Computed values

Calculations on ZrGaAl2 [I4/mmm] (at 15 GPa) with r2SCAN yield a lowest optical-branch frequency at the BZ center (negative for an imaginary mode) of 92.22 cm-1. Measurements on Br6PtRb2 (Fm-3m) find a = 10.41 Å (K2PtCl6 type, cubic, X-ray powder diffraction). Calculations on vacancy-ordered double perovskite Br6PtRb2 with HSE06 yield a theoretical density of 4.625 g/cm3, a mean nearest-neighbour distance of 2.762 Å, a cell length a of 10.67 Å and an average first-shell bond length around the Br site of 2.472 Å. Calculations on CuO7P2Zn [P1, triclinic] with PBEsol yield a volume per atom of 11.1 Å³/atom. Calculations on HfMg3Y2 [P4/mmm, tetragonal] with HSE06 (remark: without LO-TO splitting) yield a highest-frequency Γ mode without LO–TO splitting of 248 cm-1. With HSE06, we obtain for IrPtAl2 [Fm-3m] (remark: without LO-TO splitting) a highest-frequency Γ mode without LO–TO splitting of 322 cm-1. When unstrained O4ScV (I41/amd) is measured, the volume is 11.79 Å³/atom (296 K, diffraction). Calculations on O4ScV [P2/c, monoclinic] (-1.6% uniaxial strain along [010]) with r2SCAN yield a volume per atom of 10.1 Å³/atom. With SevenNet-0 (machine-learned potential), we obtain for Hf2NPb [P6_3/mmc, hexagonal] a volume per atom of 17.5 Å³/atom. Calculations on Cd4MgSe2Te3 [Imm2] with r2SCAN (remark: without LO-TO splitting) yield a highest-frequency Γ mode without LO–TO splitting of 281 cm-1.